trigonal Co<sub>6</sub>N in P-31m by LDA -> atomic volume 9.4 Å³/atom
trigonal ordered Zr<sub>0.5</sub>Hf<sub>0.5</sub>S<sub>1.5</sub>Te<sub>0.5</sub> in P3m1 by rVV10 (remark: without LO-TO splitting) -> ω<sub>max</sub>(Γ) 311 1/cm
tetragonal LaPdGa<sub>5</sub> in P4/mmm by r²SCAN -> ΔH<sub>f</sub> -0.52 eV/atom
Au4Cu3 in I4/mmm by PBEsol -> wavenumber of the lowest-lying optical phonon at the Brillouin zone centre (negative if imaginary) 51.39 1/cm
tetragonal barium selenate in I4<sub>1</sub>/amd by PBEsol -> atomic volume 17.5 Å³/atom [experiment: BaSeO4 (Pnma): volume 15.63 Å³/atom (293 K, diffraction)]
CdPb3SSeTe2 in Cm, monoclinic by LDA -> incompressibility 36 GPa
monoclinic YScIn<sub>2</sub>N<sub>4</sub> in C2/m by r²SCAN -> a-axis length 10.77 angstrom, unit-cell edge length b 3.336 angstrom, cell length c 5.799 angstrom, density 6.797 g/cm3, mean NN distance 2.303 angstrom, lattice parameter β (conventional cell) 100.2 °
Hg4Zn2S3Se3 in P3m1, -2.25% biaxial strain in the (0001) plane by PET-OMAD-S (machine-learned potential) -> strain energy 7.147 meV/atom, average in-plane stress (σ<sub>xx</sub> + σ<sub>yy</sub>)/2 (tensile > 0) -2.075 GPa
orthorhombic ruthenium diboride, +1% biaxial strain in the (100) plane, other dimensions held by PBEsol+DMFT -> highest long-lived on-site d-electron moment in the paramagnetic (PM) phase 0.010 Bohr magnetons, maximum instantaneous local moment of a d shell 1.508 Bohr magnetons, ratio of the quasiparticle effective mass to the band mass 1.075
Sn2GeSi in Cm by HSE06 (remark: doubtful: it includes the strain energy of another functional's geometry) -> ΔH<sub>f</sub> 0.30 eV/atom
hexagonal SrHgSi in P6<sub>3</sub>/mmc by HSE12s -> incompressibility 50 GPa
B2 RhGa by PBEsol -> atomic volume 13.4 Å³/atom [experiment: volume 13.55 Å³/atom (diffraction)]
trigonal ordered TaW<sub>0.5</sub>Mo<sub>0.5</sub>N<sub>2</sub> in P3m1 by r²SCAN -> electronic density of states near the Fermi level (within about 0.2 eV) 0.306 states/eV per atom
IrSF in P3m1, at 6 GPa by rVV10 (remark: without LO-TO splitting) -> ω<sub>max</sub>(Γ) 460 1/cm
tetragonal ordered Sc<sub>0.75</sub>Al<sub>0.25</sub>N in I4/mmm, at 10 GPa by r²SCAN -> calculated E<sub>g</sub> (direct) 0.697 eV
orthorhombic Nb<sub>3</sub>VNi<sub>8</sub> in Immm by r²SCAN -> atomic volume 12.6 Å³/atom
AgPt5 in P4/mmm by r²SCAN+SOC -> electronic density of states near the Fermi level (within about 0.2 eV) 1.243 states/eV per atom
orthorhombic Ir<sub>5</sub>Tl in Cmmm, on the lattice of Pt5Tl by r²SCAN -> mean NN distance 2.724 angstrom, average Ir-site bond length (12 nearest neighbors) 2.835 angstrom
tetragonal LaZr<sub>3</sub> in P4/mmm by r²SCAN -> ΔH<sub>f</sub> 0.12 eV/atom
cubic MoNi<sub>3</sub> in Pm-3n by HSE06 -> calculated energy band gap 0.00 eV
trigonal CsRb<sub>2</sub>At<sub>3</sub> in P-3m1 by PBEsol -> wavenumber of the lowest-lying optical phonon at the Brillouin zone centre (negative if imaginary) 29.97 1/cm, mean clamped-ion dielectric constant 3.176, directionally averaged long-wavelength refractive index 1.782, extraordinary minus ordinary refractive index 0.003
tetragonal Rb<sub>2</sub>HfIBr<sub>5</sub> in I4mm by r²SCAN+D3(BJ) (remark: doubtful) -> m<sub>e</sub>* 1.23 m_0
orthorhombic ScIn<sub>3</sub>O<sub>4</sub>Cl<sub>2</sub>Br<sub>2</sub> in Fmm2 by MACE-MPA-0+D3(BJ) (machine-learned potential) -> G<sub>H</sub> 15.17 GPa, polycrystalline Young's modulus (Hill) 35.78 GPa, highest zone-center phonon frequency of the computed cell 589.3 1/cm, E<sub>mix</sub> (ref. Sc<sub>2</sub>O<sub>2</sub>ClBr and In<sub>2</sub>O<sub>2</sub>ClBr, both Pmm2) 24.16 meV/atom, Hill-averaged Poisson ratio 0.179
half-Heusler MgAuSn by PBEsol -> ΔH<sub>f</sub> -0.49 eV/atom
tetragonal AuBiOSe in P4/nmm by r²SCANh -> calculated E<sub>g</sub> (direct) 1.230 eV
trigonal Ti<sub>6</sub>In<sub>2</sub>O in P-3m1 by r²SCAN -> atomic volume 16.1 Å³/atom
BaPtTe in P63/mmc by PET-OMAD-S (machine-learned potential) -> G<sub>H</sub> 27.40 GPa, polycrystalline Young's modulus (Hill) 71.84 GPa, elastic tensor component C<sub>11</sub> 129.8 GPa, elastic tensor component C<sub>12</sub> 76.85 GPa, elastic tensor component C<sub>13</sub> 34.60 GPa, elastic tensor component C<sub>33</sub> 68.99 GPa
monoclinic ordered ZnSiAs<sub>0.5</sub>P<sub>1.5</sub> in C2 by HSE06 -> calculated energy band gap 1.90 eV
orthorhombic ZnAlGaO<sub>4</sub> in Imma by MACE-MPA-0 (machine-learned potential) -> ΔH<sub>f</sub> -2.35 eV/atom
HfSn3S8 in P-3m1 by r²SCAN+D3(BJ) -> calculated energy band gap 1.02 eV
CuAg2C3N3S3 in Cm by HSE03 -> aggregate compressional wave velocity V<sub>P</sub> 3.713 km/s, aggregate shear-wave velocity V<sub>S</sub> 1.703 km/s, Debye temperature derived from elastic moduli 205.3 K
MgCdZn2O4 in P-42m by r²SCAN -> reciprocal of the direction-averaged inverse hole effective mass 0.674 m_0